Fe5Ga (space group Cmmm) (+0.8% biaxial strain in the (001) plane) was studied in DFT (PBEsol), where its volume equals 11 Å³ per atom. HfS3 (space group P21/m) was studied in PET-OMat-S+D3(BJ) (machine-learned potential), where its volume equals 20 Å³ per atom. cubic perovskite BaMoO3 (-2% uniaxial strain along [111]) was studied in LAK, where its volume equals 14 Å³ per atom. Within PET-MAD-S 1.6 (machine-learned potential), PoAlGaSe4 (space group I-4) is found to have a volume of 27 Å³ per atom. Within r2SCAN+rVV10, Ni2AgZn (space group P4/mmm) (at 6 GPa) is found to have a volume of 12 Å³ per atom. aluminum niobate (AlNbO4) (space group Pnc2) was studied in SevenNet-l3i5 (machine-learned potential), where its volume equals 11 Å³ per atom. Within MACE-MPA-0 (machine-learned potential), LuIn2AuO6 (space group P-1) is found to have a volume of 13 Å³ per atom. Within r2SCAN+SOC, TaHfCN (space group R3m) is found to have a volume of 11 Å³ per atom. Within Tersoff (force field), wurtzite ZnO (space group P63mc) (+0.8% biaxial strain in the (11-20) plane) is found to have a volume of 12 Å³ per atom. In experiments on unstrained ZnO (P63mc), the volume is 11.90 Å³/atom (298 K, diffraction). Within CHGNet 0.3.0 (machine-learned potential), Pt4AlGa3Ge4 (space group P-43m) (-1% uniaxial strain along [001]) is found to have a volume of 18 Å³ per atom. Sr2Ca2MgCdAs2Sb2 (space group Cm) was studied in DFT (r2SCAN), where its volume equals 30 Å³ per atom. nickel carbodiimide (NiCN2) (space group R-3m) was studied in hybrid DFT (HSE06), where its volume equals 10 Å³ per atom. Measurements on NiCN2 (P63/mmc) find a volume of 9.98 Å³/atom (293 K, diffraction). Within MACE-MPA-0 (machine-learned potential), MgLaNO (space group Pmc2_1) is found to have a volume of 17 Å³ per atom. HfPd6In (space group P4/mmm) was studied in rMS-RPBEl, where its volume equals 16 Å³ per atom. Within hybrid DFT (HSE06), KCaClBr2 (space group Cmcm) is found to have a volume of 31 Å³ per atom. Mg2CdZnSe2S2 (space group C2) was studied in r2SCAN+D3(BJ)-ATM, where its volume equals 24 Å³ per atom.